Calculated properties

Pt1 Rh2 Zn3 Zr3 in P-62m / PET-OMat-S (machine-learned potential) / mean atomic volume: 17.3 Å3/atom
As2 Ba1 Li1 Sc1 in I-4m2 / HSE / mean atomic volume: 25.2 Å3/atom
Cu1 Ti3 in P4/mmm / r²SCAN / mean atomic volume: 15.7 Å3/atom [expt.: volume = 15.53 Å³/atom (diffraction)]
TiAgAl2 in P4mm / r²SCAN / mean atomic volume: 16.3 Å3/atom
ordered AlSb0.6As0.4 in Cm, +1.5% (001) biaxial strain / BEEF-vdW / mean atomic volume: 28.2 Å3/atom
Cl3 F3 Ga1 Tl1 in P1 / TM / mean atomic volume: 18.2 Å3/atom
Al1 Ga3 O8 Ti1 in Cm, at 10 gigapascals / r²SCAN+D3(BJ) / mean atomic volume: 10.1 Å3/atom
I4 In2 Sr1 in C2/m, -0.8% (010) biaxial strain / r²SCAN+rVV10 / mean atomic volume: 41.4 Å3/atom